DFT results

According to DFT-PBE, GeNi$_{2}$Si in Pmn2$_{1}$ ([100] axis strained uniaxially by -2.4%) has a volume of 13 Å³ per atom.
According to CHGNet 0.3.0 (machine-learned potential), Al$_{3}$N$_{8}$Ta$_{3}$ in P$\bar{6}$ (pressure: 5 GPa) has a volume of 14 Å³ per atom.
At the DFT (LDA) level, Mo$_{3}$S$_{8}$Sn in Imm2 shows a volume of 18 Å³ per atom.
At the MACE-MPA-0 (machine-learned potential) level, Ga6PNAs3Sb in Cm (+0.5% biaxial strain in the (010) plane) shows a volume of 22 Å³ per atom.
According to DFT-PBEsol, GaInS$_{2}$ in P4/mmm has a volume of 20 Å³ per atom.
At the PET-OMat-S (machine-learned potential) level, MgZnO2 in P3m1 (-2% uniaxial strain along [0001]) shows a volume of 12 Å³ per atom.
According to DFT-PBE, Si$_{3}$Sn$_{2}$ in Cm (+1% equibiaxial strain in (001)) has a volume of 27 Å³ per atom.
According to MACE-MPA-0 (machine-learned potential), N$_{2}$OZr$_{2}$ in I4/mmm has a volume of 18 Å³ per atom.
According to PET-OMat-S (machine-learned potential), cobalt in Fm$\bar{3}$m has a volume of 11 Å³ per atom. When it is measured, the volume is 11.13 Å³/atom (291 K, diffraction).
At the DFT-PBEsol level, Sb4N3F3 in C2/m (at 12 GPa) shows a volume of 13 Å³ per atom.
At the DFT-PBEsol level, MnZn$_{3}$ in Pm$\bar{3}$m (remark: not the ground state) shows a volume of 13 Å³ per atom. As measured, MnZn3 (Pm-3m) has a volume of 14.38 Å³/atom (diffraction).
According to DFT-PBEsol, Ag$_{2}$CO$_{7}$SiSn in P2$_{1}$/m has a volume of 13 Å³ per atom.
At the PET-OMAD-S (machine-learned potential) level, BaS$_{6}$SnTi$_{2}$ in P4/mmm shows a volume of 21 Å³ per atom.
According to SevenNet-0 (machine-learned potential), Ca$_{2}$HfO$_{6}$Zr in I4/m has a volume of 13 Å³ per atom.
According to DFT-PBE, O$_{6}$Si$_{2}$Sn in C222 has a volume of 16 Å³ per atom.
At the SevenNet-0 (machine-learned potential) level, CoCu$_{4}$Ru in P4/mmm (remark: doubtful: it relaxed to a cell whose proportions differ from the given one's by over 8%) shows a volume of 15 Å³ per atom.
At the PBE+D3(BJ) level, α-platinum dioxide in P6$_{3}$mc ([1$\bar{1}$00] axis strained uniaxially by -1%) shows a volume of 12 Å³ per atom.
At the PET-OMat-S (machine-learned potential) level, AlGaP$_{2}$ in P$\bar{4}$m2 (-2.4% equibiaxial strain in (100)) shows a volume of 20 Å³ per atom.
At the DFT-PBE level, NdPt$_{5}$ in P6/mmm shows a volume of 19 Å³ per atom. In the lab, it shows a volume of 18.12 Å³/atom (diffraction).
According to DFT-PBE, 3R-AgInO$_{2}$ has a volume of 16 Å³ per atom. Experimentally, AgInO2 (R-3m) has a volume of 14.63 Å³/atom (diffraction).
At the MACE-MPA-0 (machine-learned potential) level, AlIn3Sb2Bi2 in Fmm2 (+2% [010] uniaxial strain) shows a volume of 31 Å³ per atom.
According to PBE+D4, zinc-blende boron nitride ([111] axis strained uniaxially by -1.5%) has a volume of 6 Å³ per atom. Measurements on unstrained BN (F-43m) find a volume of 5.91 Å³/atom (diffraction).
According to PBE+D3(BJ), 2H-tin disulfide has a volume of 22 Å³ per atom.
According to DFT-PBE, Al$_{4}$As$_{3}$B$_{4}$P$_{5}$ in P3m1 has a volume of 17 Å³ per atom.
At the PET-OMat-S (machine-learned potential) level, CdSe$_{2}$Zn in P6$_{3}$mc shows a volume of 27 Å³ per atom.
At the PET-MAD-S 1.6 (machine-learned potential) level, wolframite-type scandium tantalate in P2/c shows a volume of 12 Å³ per atom.
At the DFT-PBEsol level, Fe2CoNi5 in Pmmm shows a volume of 11 Å³ per atom.
According to PET-OMat-S+D3(BJ) (machine-learned potential), In$_{8}$S$_{2}$Se$_{3}$Te$_{3}$ in P3m1 ([1$\bar{1}$00] axis strained uniaxially by -1.2%) has a volume of 31 Å³ per atom.
At the DFT-PBE level, TiGeO4 in Cmmm shows a volume of 10 Å³ per atom.
At the PET-OMAD-S (machine-learned potential) level, trigonal Te in P3121 (+1.5% uniaxial strain along [1-100]) shows a volume of 32 Å³ per atom. In experiments on unstrained Te (P3221), the volume is 33.77 Å³/atom (diffraction).
According to DFT-PBEsol, A15 trivanadium silicide in Pm$\bar{3}$n (+0.5% equibiaxial strain in (001)) has a volume of 13 Å³ per atom. When unstrained V3Si (Pm-3n) is measured, the volume is 13.30 Å³/atom (diffraction).
According to EAM (force field), Al$_{5}$Ta in R$\bar{3}$c ([0001] axis strained uniaxially by +0.75%) (remark: doubtful: it relaxed to a cell whose proportions differ from the given one's by over 8%) has a volume of 17 Å³ per atom.